DFT results

Compound & Space group & Case & Functional & Remark & Result & observed \\
\hline
tetragonal AgCu$_{2}$SbS$_{4}$ & I$\bar{4}$2m, tetragonal & (0 0 1) face & r²SCAN & - & surface energy 0.34 J/m² & - \\
monoclinic Ag2CuO4Sb & P2_1/c & - & r2SCAN+rVV10 & - & net moment 0.00 μB per atom & - \\
orthorhombic CoPd$_{5}$Si$_{3}$ & Amm2, orthorhombic & - & r²SCAN & - & net moment 0.12 μB per atom & - \\
orthorhombic CuMoO$_{4}$ & Cmcm, orthorhombic & - & r2SCAN+U & - & volume 12.8 Å³ per atom & CuMoO4 (P-1): volume = 11.13 Å³/atom (diffraction) \\
monoclinic Sr$_{9}$La$_{6}$Al$_{6}$Re$_{2}$Tc$_{2}$O$_{35}$ & C2/m, monoclinic & - & r²SCAN & - & net moment 0.00 μB per atom & - \\
monoclinic Pd$_{2}$InSi & P2$_{1}$/m, monoclinic & - & the learned potential PET-MAD, at its own relaxed structure and not DFT's & - & volume in a learned potential, at its own relaxed structure 17.15 Å³ per atom; formation energy in a learned potential, at its own relaxed structures -0.536 eV per atom; energy above rivals in a learned potential, at its own relaxed structures 50 meV per atom & - \\
orthorhombic Pb$_{2}$S & Pmma, orthorhombic & - & r2SCAN+rVV10 & - & volume 27.8 Å³ per atom & - \\
monoclinic Cu$_{2}$GeO$_{5}$ & Pm, monoclinic & - & r²SCAN & - & volume 10.7 Å³ per atom & - \\
monoclinic Cr$_{2}$IrSe$_{5}$ & P2$_{1}$/m, monoclinic & - & r2SCAN+rVV10 & - & energy of formation -0.63 eV per atom & - \\
tetragonal Bi$_{2}$O$_{3}$ & P$\bar{4}$2$_{1}$c, tetragonal & - & r²SCAN & - & energy of formation -1.27 eV per atom & Bi2O3 (monoclinic, P21/c): formation enthalpy = -574 kJ/mol (298 K) \\
rhombohedral MoSn$_{3}$As$_{6}$ & R$\bar{3}$m, rhombohedral & - & r2SCAN+rVV10 & - & energy of formation 0.03 eV per atom & - \\
orthorhombic MgVSiO$_{4}$ & Imma, orthorhombic & (0 1 1) face & r²SCAN & may be polar & surface energy 2.06 J/m² & - \\
monoclinic Cs$_{2}$Ag$_{2}$HgZnAs$_{2}$ & C2/m, monoclinic & - & r2SCAN+rVV10 & - & energy of formation -0.32 eV per atom & - \\
VO & P63/mmc & (10-12) surface & r²SCAN & - & surface energy 1.92 J/m² & - \\
monoclinic Co$_{3}$In & P2$_{1}$/m, monoclinic & - & r²SCAN & the magnetic order is undecided & net moment 1.31 μB per atom & - \\
SiB2O5 & P212121 & - & HSE06 & - & calculated least direct gap 8.36 eV & - \\
BaCoGaN2 & P-1 & - & r²SCAN & - & net moment 0.00 μB per atom & - \\
Li3Be2(PO4)F4 & C2 & no spin & r²SCAN & - & volume 9.2 Å³ per atom & - \\
monoclinic LiMnMoO$_{4}$F & Cc, monoclinic & - & r2SCAN+U & - & shear modulus 25 GPa; Young's modulus 67 GPa & - \\
CuNbO3 & R3c & - & r2SCANh & - & calculated least direct gap 1.67 eV; density 6.15 g/cm³ & CuNbO3 (C2/m): smallest direct gap = 2.09 eV (powder, diffuse reflectance) \\
tetragonal Mn$_{2}$Co$_{4}$GeSi & P4/mmm, tetragonal & - & r²SCAN & - & energy of formation -0.38 eV per atom & - \\
triclinic NiSi$_{2}$O$_{5}$ & P$\bar{1}$, triclinic & - & r2SCAN+U & - & largest atomic moment 1.70 μB; magnetisation 0.00 T; lead of parallel spins over the best other order -1 meV per magnetic atom & - \\
CaPdSn & Pnma & - & r²SCAN & - & shear modulus 27 GPa; Young's modulus 71 GPa & - \\
tetragonal MoGe$_{3}$P$_{5}$ & P4/nmm, tetragonal & - & r2SCAN+rVV10 & - & calculated band gap 0.00 eV & - \\